Calculations on YAsSe2Te2 (P-6m2) (constrained to the YTaSe2Te2 lattice) with LDA yield an electronic density of states near the Fermi level (within about 0.2 eV) of 0.834 states/eV per atom.
With HSE06@PBE, we obtain for a sheet of Sn2S3Se (+3% biaxial strain in its plane) a calculated minimum direct band gap of 2.038 eV.
With GGA-PBE, we obtain for SnGe3Si2N8 (Imm2) ((001) in-plane biaxial strain of +2%) an orientationally averaged effective hole mass (harmonic average) of 0.924 m_0.
Calculations on TiO2 (P3221) with PBE+U (remark: doubtful: it includes the strain energy of another functional's geometry) yield an energy difference ΔE with respect to the P6422 phase of 0.01 meV per atom.
Calculations on MgCoO2 (R-3m) (at a pressure of 2 GPa) with vdW-DF2 yield a magnetic moment of 0.75 μ_B/atom.
With SevenNet-l3i5 (machine-learned potential), we obtain for a sheet of Y2C2IBr (uniaxial strain of +3% in the sheet plane, transverse to the shortest primitive vector, no Poisson relaxation) a strain energy of 2.571 meV per atom and a uniaxial stress (tension positive) of 1.160 N/m.
Calculations on w-BN with SCAN yield a cell volume per atom of 5.9 Å³ per atom. As measured, BN (F-43m) has a volume of 5.91 Å³/atom (diffraction).
With rev-vdW-DF2, we obtain for HgB2CGe (Pmn21) a cell volume per atom of 15.0 Å³ per atom.
Calculations on Nb6PtAu (Pm-3) with LDA yield an electronic density of states near the Fermi level (within about 0.2 eV) of 1.212 states/eV per atom.
With GGA-PBEsol, we obtain for Al2PBr (P4/mmm) a heat of formation of 0.07 eV/atom.
With MACE-MPA-0 (machine-learned potential), we obtain for HfZr3O8 (C2/m) a cell volume per atom of 11.3 Å³ per atom.
With GGA-PBEsol, we obtain for cubic K3Sb (Fm-3m) a cell volume per atom of 36.7 Å³ per atom. In the lab, K3Sb (Fm-3m) shows a volume of 38.29 Å³/atom (diffraction).
With r²SCAN, we obtain for HfSi3O8 (P-4m2) a heat of formation of -3.08 eV/atom.
Calculations on Ge3Si3N8 (P-6) ((0001) in-plane biaxial strain of +1.2%) with GGA-PBEsol yield a min. optical phonon freq. at Γ (imag. as negative) of 136.7 1/cm and a mean high-frequency relative permittivity of 4.772.
With PET-OMAD-S (machine-learned potential), we obtain for BiSb (F-43m) a heat of formation of 0.33 eV/atom.
Calculations on Fe3Rh (Fm-3m) with GGA-PBEsol yield a magnetic moment of 2.26 μ_B/atom. Measurements on Fe0.75Rh0.25 (alloy) find a saturation moment per atom of 2.39 μB (0 K).